Simulation summary

crystal & space group & system & method & remark & result & expt. \\
\hline
As1 Ca1 O8 P1 Sr2 & R3m & - & PBEsol & - & calculated band gap 4.39 eV & - \\
HgWO4 & Cmcm & - & mBJ & - & electron effective mass m* 0.84 m0 & - \\
As3 B2 Ga2 Sb1 & P3m1 & - & PBEsol & without LO-TO splitting & highest optical phonon frequency at Γ 613 cm^-1 & - \\
hexagonal-diamond Ge & P6$_3$/mmc & - & r2SCAN & - & K$_0$ 72 GPa & Ge (diamond cubic, Fd-3m): bulk modulus = 77 GPa \\
Bi1 In1 O3 & Pnma & - & r2SCAN & - & lattice parameter a 6.046 Å; b 8.132 Å; lattice constant c 5.611 Å; density ρ 8.952 g cm⁻³; mean nearest-neighbor separation 2.187 Å & a = 5.955, b = 8.386, c = 5.602 Å (diffraction, on the paper's own axes) \\
O5 Ta2 & C2/m & - & GW (G0W0@HSE06) & - & calculated band gap 5.57 eV & O5 Ta2 (phase not stated): band gap = 3.9 eV \\
S1 Se3 Te2 Zr3 & P3m1 & +2.4% biaxial strain in the (0001) plane & vdW-DF-cx & - & average volume per atom 26.6 Å³ per atom & - \\
LuSbO4 & P21/c & - & DD-RSH-CAM & - & calculated E$_g$ (direct) 5.857 eV & - \\
Cr1 Ni6 Ti1 & Pmm2 & - & r2SCAN & - & calculated band gap 0.00 eV & - \\
Al1 Co1 F6 & R-3 & on the lattice of IrAlF6 & HSE06 & - & magnetization M 0.50 μ_B/atom & - \\
Fe2 In1 & P-3m1 & - & PBEsol & - & magnetization M 1.55 μ_B/atom & - \\
In3 Te4 & R-3m & - & r2SCAN+D3(BJ) & - & lattice parameter a 4.270 Å; lattice constant c 41.24 Å; density ρ 6.538 g cm⁻³; mean nearest-neighbor separation 2.933 Å; shortest Te–neighbor distance in the first coordination shell 2.864 Å; maximum distance from Te to its first-shell neighbors 3.208 Å & a = 4.27, c = 40.9 Å (hR7) \\
ordered AlP$_{0.5}$As$_{0.5}$ & P4/mmm & - & PBEsol & - & C$_{13}$ 50.03 GPa; C$_{33}$ 195.5 GPa; C$_{44}$ 35.77 GPa; Hill-averaged Poisson ratio 0.287; speed of sound (longitudinal, polycrystalline) 6.498 km s⁻¹; v$_t$ (polycrystal) 3.553 km s⁻¹ & - \\
C$_8$H$_6$S$_2$ & P2$_1$/c & +3.6% shear strain between [001] and [010] & r2SCAN+D3(BJ) & without LO-TO splitting & highest optical phonon frequency at Γ 3247 cm^-1 & - \\
Co1 Ni1 Pt1 & P3m1 & +3% biaxial strain in the (11-20) plane & PBEsol & - & magnetization M 0.93 μ_B/atom & - \\
4H-Ag & P6$_3$/mmc & -3% uniaxial strain along [0001] & mBEEF & - & average volume per atom 17.3 Å³ per atom & unstrained Ag (P63/mmc): volume = 18.04 Å³/atom (diffraction) \\